- Pt₂GeSi (Pmn2₁), (100)-oriented surface, slab thickness = 7.3 Å: PET-OMAD-S (machine-learned potential) surface energy 1.52 J/m^2
- 6H-SiC (P63mc), P substituting for C (site 2 of 3), 1 in 24: MACE-MPA-0 (machine-learned potential) ΔE_sub 2.29 eV
- TaC (F4̄3m), (110)-oriented surface, slab thickness = 11.9 Å: DFT-PBEsol mean NN distance 2.045 Å, height difference between the highest and lowest nuclei in the film 10.29 Å, separation of the closest pair of atoms 2.008 Å
- δ′-NbN (P6₃/mmc), (101̄0)-oriented surface, slab thickness = 10.3 Å: AM05 (remark: doubtful: it includes the strain energy of another functional's geometry) surface energy 2.48 J/m^2
- Ti₂SiGe (C2/m): DFT-PBEsol unit-cell edge length a 4.367 Å, b-axis lattice constant 3.639 Å, unit-cell edge length c 7.520 Å, density 5.480 g/cm^3, mean NN distance 2.593 Å, β angle of the conventional unit cell 94.89 °
- InGaAl₂N₄ (P3m1), (112̄0)-oriented surface, slab thickness = 6.5 Å: DFT-PBEsol surface energy 1.72 J/m^2
- Al₂Cu (C2/m): DFT-PBE cell volume per atom 14.7 A^3/atom; vs observed: Al2Cu (I4/mcm): volume 14.96 Å³/atom (diffraction)
- InN, (101̄0)-oriented surface, slab thickness = 6.2 Å: DFT-PBE calculated energy band gap 0.64 eV; vs observed: bulk InN (P63mc): band gap 0.7 eV (300 K, direct)
- ZnSiO₃ (C2/m), (100)-oriented surface, slab thickness = 5.9 Å: AM05 E_vac − E_VBM 7.23 eV
- epsilon-Cu₃Sn (Pmmn), (100)-oriented surface, slab thickness = 6.4 Å: PET-OMat-S (machine-learned potential) surface energy 0.96 J/m^2
- monoclinic InSe (C2/m), 2D sheet, 2L: PBE+D3(BJ) E_vac − E_CBM 3.99 eV; vs observed: InSe (layered, R3m): electron affinity 4.45 eV (few layers)
- CuAu-type CuInSe₂: DFT-PBEsol (remark: doubtful) elastic modulus C44 30.01 GPa, VRH Poisson's ratio 0.349, longitudinal wave velocity of the polycrystalline aggregate 3.986 km s⁻¹, polycrystalline shear wave velocity 1.921 km s⁻¹, θD from elastic constants 222.6 K; vs observed: CuInSe2 (I-42d): Poisson's ratio 0.35 (polycrystal, 295 K, from pulse-echo speeds of sound), transverse speed of sound 1.982 km/s (polycrystal, 295 K, ultrasonic pulse-echo), Debye temperature 222 K; CuInSe2 (diamond-like, I-42d): longitudinal speed of sound 3.77 km/s (literature experiment)
- Ge₂Bi₂Te₅ (Cm): DFT-PBE (remark: doubtful: it includes the strain energy of another functional's geometry) E_form -0.10 eV atom⁻¹; vs observed: Ge2Bi2Te5 (P-3m1): formation enthalpy -210 kJ/mol (powder, 298 K, EMF of concentration cells)
- Bi₄Sb₄S₆TeSe₅ (Pm): PBE+D3(BJ) density 6.427 g/cm^3, mean NN distance 2.791 Å, unit-cell edge length a 6.989 Å, b-axis lattice constant 4.034 Å, unit-cell edge length c 18.82 Å, β angle of the conventional unit cell 97.16 °
- GeS (R3m): DFT-PBE calculated direct band gap 0.489 eV; vs observed: GeS (Pnma): smallest direct gap 1.6 eV (single crystal, room-temperature absorption)
- face-centered cubic Th: PET-MAD-S 1.6 (machine-learned potential) cell volume per atom 30.7 A^3/atom; vs observed: volume 32.86 Å³/atom (diffraction)